DFT results

compound & symmetry & system & theory & remark & result & experiment \\
\hline
BeCsBr$_3$ & C2/m & selenium on the bromine site (5-fold site), site fraction 1/24 & WC & - & net spin magnetic moment per cell 1 μ_B; largest local magnetic moment (spin contribution) 0.352 μ_B & - \\
CrTa$_{12}$(10-11) & R-3m & film thickness 13.8 Å & DFT (PBEsol) & - & electron work function 4.18 eV & - \\
HgLiCsF$_6$ & P312 & - & r2SCAN meta-GGA & doubtful: the cells may differ in a second way, such as a distortion that only some of them made, so their differences needn't come from the stated change & mean density of states in a window of roughly ±0.4 eV centred on E$_F$ 0.604 states/eV per atom & - \\
Hg$_3$Cd$_5$Te$_8$ & P-4 & - & PBEsol+D3(BJ) & doubtful: it includes the strain energy of another functional's geometry & E$_{form}$ -0.18 eV atom⁻¹ & - \\
VNbC & C2/m & neutral niobium on the vanadium site, 36-atom host supercell, chemical potentials taken from the elemental phases & MACE-MPA-0 (machine-learned potential) & - & formation energy -0.34 eV & - \\
Al$_2$CuNi$_2$Pt(1 1 0) & P4mm & film thickness 8.2 Å & WC & - & mean density of states in a window of roughly ±0.2 eV centred on E$_F$ 0.530 states/eV per atom & - \\
SnCu$_2$Br$_6$ & R-3 & - & PET-OMAD-S+D3(BJ) (machine-learned potential) & - & cell volume per atom 24.6 Å^3/atom & - \\
SrAu2Ga2Sn & - & (11-20) film, about 9 Å thick & DFT (PBEsol) & - & a-axis lattice constant 7.511 Å; cell length b 7.797 Å; avg. NN distance r$_{NN}$ 2.737 Å; out-of-plane distance between the outermost atoms 7.025 Å & - \\
o-silicon diphosphide & Pnma & 2D slab, 1L nanosheet & HISS & - & calculated minimum direct band gap 2.584 eV; m$_h$* (harmonic average over directions) 1.214 m_0 & bulk SiP2 (orthorhombic layered, Pnma): smallest direct gap = 2.26 eV (polarisation-resolved reflectance contrast) \\
Pd$_{14}$FeTa & P4/mmm & - & TM & - & mean density of states in a window of roughly ±0.4 eV centred on E$_F$ 0.983 states/eV per atom; degree of spin polarisation around E$_F$ -11.08 %; largest local magnetic moment (spin contribution) 3.298 μ_B & - \\
Al$_{16}$Rh$_7$Ti$_6$ & Fm-3m & copper on the rhodium site (site 1 of 2), site fraction 1/7 & HSE06 hybrid DFT & - & mean density of states in a window of roughly ±0.4 eV centred on E$_F$ 0.305 states/eV per atom & - \\
ZnRh$_2$Ge & P4/mmm & - & DFT (PBEsol) & - & bulk modulus B$_0$ 205 GPa & - \\
HfSnTe4 & P3m1 & Al substituting for Sn, 1 in 4 & DFT-LDA & - & substitution energy E$_{sub}$ -0.85 eV & - \\
Ga$_4$In$_3$P$_7$ & R3m & silicon on the phosphorus site (site 4 of 7), 14.3% Si-doped & r2SCAN meta-GGA & - & a-axis lattice constant 4.000 Å; length of lattice vector c 69.32 Å; ⟨d⟩ from the doped site to its 4 NNs 2.450 Å; volume change per atom 1.229 % & - \\
AlY$_4$Se$_2$(0 1 0) & Cmcm & film thickness 13.2 Å & DFT (PBEsol) & - & electron work function 3.07 eV & - \\
In2Ga3Sb5 & I-4m2 & (100) surface, 8.9 Å film & SOGGA & - & calculated E$_{gap}$ 0.46 eV & bulk Ga0.6In0.4Sb (alloy, F-43m): band gap = 0.4 eV (polycrystal, 300 K, electrical and optical) \\